L12 FePt3 (Pm-3m) was studied in PBEsol, where its energy of formation equals -0.19 eV/atom. When it is measured, the formation enthalpy is -82.6 kJ/mol (give or take 0.024).
Within r2SCAN, cubic Sc-Zr-Ag compound Sc₂ZrAg (#225) is found to have an energy of formation of 0.05 eV/atom.
corundum-type indium oxide (#167) was studied in r2SCAN, where its energy of formation equals -1.83 eV/atom. In experiments on it, the formation enthalpy is -925.92 kJ/mol (α, 298 K).
triclinic BiCo₈O₄(PO₄)₃F₄ (#1) was studied in r2SCAN+U, where its energy of formation equals -1.88 eV/atom.
Within r2SCAN+rVV10, K3AlF6 (Fm-3m) is found to have an energy of formation of -3.46 eV/atom. Experimentally, K3AlF6 (I41/a) has a formation enthalpy of -795 kcal/mol (298 K).
rhombohedral Gd₃InO₆ (gadolinium indium oxide) (#148) was studied in r2SCAN, where its energy of formation equals -3.25 eV/atom.
trigonal Sc₄In₂O₉ (scandium indium oxide) (#165) was studied in HSE06, where its energy of formation equals -2.99 eV/atom.
orthorhombic Ag₂BeSiO₄ (#29) was studied in HSE06, where its energy of formation equals -1.81 eV/atom.